First-principles data

formula & symmetry & case & method & remark & result & lab value \\
\hline
MgSnO3 & P4mm & - & r²SCAN+D3(BJ) & doubtful & hole mass (harmonic mean over directions) 2.494 m_e & - \\
MgCd2Te3 & Cc & +1% uniaxial strain along [010], other dimensions held & DFT (PBEsol) & - & hole mass (harmonic mean over directions) 0.247 m_e; energy relative to the unstrained cell 0.507 meV/atom; uniaxial stress, positive in tension 0.604 GPa & - \\
nickel selenite & Pnma & - & DFT (r2SCAN) & not the ground state & volume 10.9 Å³ per atom & - \\
KYHfTiO6 & F-43m & at 4 GPa & DFT (PBEsol) & doubtful & hole mass (harmonic mean over directions) 1.182 m_e & - \\
Pd$_{2}$Co$_{3}$ & R$\bar{3}$m & FM spin arrangement & DFT (PBEsol) & - & lattice constant a 2.612 Å; lattice constant c 31.32 Å; density 10.49 g/cm³; mean distance to the nearest neighbour 2.522 Å & - \\
Sc$_{4}$SbTe$_{4}$ & I4/m & in the Sc$_{4}$AsTe$_{4}$ lattice & DFT (r2SCAN) & - & density of states within about 0.2 eV of the Fermi level 0.324 states/eV per atom & - \\
WV$_{2}$O$_{8}$ & P1 & - & PET-OMat-S (machine-learned potential) & - & volume 13.4 Å³ per atom & - \\
trifluorosilane & P6$_{3}$ & at 8 GPa & r²SCAN+rVV10 & - & computed smallest direct gap 9.287 eV & - \\
ZrMnPd6 & P4/mmm & on the lattice of TaMnPd6 & DFT (LDA) & - & magnetic moment 0.50 μB per atom & - \\
PdCo$_{9}$Fe$_{2}$ & P3m1 & [0001] axis strained by +2%, remaining dimensions unchanged & DFT (PBEsol) & - & magnetic moment 1.67 μB per atom & - \\
Mo$_{2}$NiSi$_{2}$ & C2/m & -1% uniaxial deformation along [001] & DFT (r2SCAN) & - & longest distance from Si to its first shell of neighbours 2.770 Å; mean transverse strain 0.347 % & - \\
GaAg & Pm$\bar{3}$m & - & DFT (r2SCAN) & - & lattice constant a 3.261 Å; density 8.504 g/cm³; mean distance to the nearest neighbour 2.824 Å & a = 3.171 Å (diffraction) \\
CuPt$_{5}$Ni$_{4}$ & P4/mmm & - & hybrid DFT (HSE06) & - & density of states within about 0.2 eV of the Fermi level 0.347 states/eV per atom; spin polarisation near the Fermi level -33.61 %; largest spin moment on one atom 1.288 μB & - \\
Sc$_{4}$Si$_{2}$N & I4/mmm & in the Sc$_{4}$Ge$_{2}$N lattice & DFT (r2SCAN) & - & density of states within about 0.2 eV of the Fermi level 0.847 states/eV per atom & - \\
Hf$_{5}$Te$_{4}$ & I4/m & +1.5% shear deformation between [001] and [100] & DFT (PBEsol) & - & density of states within about 0.2 eV of the Fermi level 0.528 states/eV per atom; energy relative to the unstrained cell 0.980 meV/atom; shear stress 0.896 GPa & - \\
AgRh7 & R-3m & - & SevenNet-l3i5 (machine-learned potential) & without LO-TO splitting & highest zone-center phonon 241 cm⁻¹ & - \\